* rhombohedral magnesium aluminum oxide in #160, -3.6% uniaxial strain along [11-20]: DFT (PBEsol) strain energy 11.07 meV per atom, uniaxial stress (+ tensile, − compressive) -10.56 GPa
* monoclinic gallium sesquisulfide, +2.25% shear strain between [001] and [010]: HSE06 hybrid DFT computed lowest direct bandgap 2.993 eV, directionally averaged hole effective mass (harmonic mean) 1.000 m₀, strain energy 1.173 meV per atom, τ_shear 0.630 GPa; vs experimental value: unstrained Ga2S3 (Cc): band gap 3.2 eV
* Cr2NbWN4 in P3m1, +1.6% biaxial strain in the (0001) plane: AM05 density of states within about 0.2 eV of the Fermi energy 0.427 states/eV per atom
* CNAS (Ca3Al3Si2NbO14): DD-RSH-CAM computed lowest direct bandgap 7.756 eV
* Pb3ZnSSe3 in Amm2, at 0.5 GPa: HSE06 hybrid DFT computed lowest direct bandgap 0.909 eV
* orthorhombic NaCdVO4 in #63: PBE+U cell volume per atom 14.1 Å³ per atom; vs experimental value: volume 13.19 Å³/atom (diffraction)
* rhombohedral Li6MoO6 in #148: DFT-LDA (remark: doubtful: it includes the strain energy of another functional's geometry) formation energy from the elements -2.38 eV per atom
* cubic MgScIr4 in #216, -0.5% uniaxial strain along [111]: DFT (PBEsol) density of states within about 0.2 eV of the Fermi energy 0.892 states/eV per atom, strain energy 0.380 meV per atom, uniaxial stress (+ tensile, − compressive) -1.514 GPa
* PN2F5 in P1: PET-MAD-S 1.6+D3(BJ) (machine-learned potential) polycrystalline shear modulus in the Voigt-Reuss-Hill approximation 2.47 GPa, Hill Young's modulus E_H 6.72 GPa, ν_H 0.357
* monoclinic LuSbO4 in #14: r²SCAN+D3(BJ) formation energy from the elements -2.65 eV per atom
* orthorhombic ordered Cd0.6Mg0.4Se in #44: DFT (PBEsol) formation energy from the elements -0.82 eV per atom
* monoclinic TaTi2S2Se4 in #8, -1.5% biaxial strain in the (001) plane: vdW-DF-cx density of states within about 0.2 eV of the Fermi energy 0.434 states/eV per atom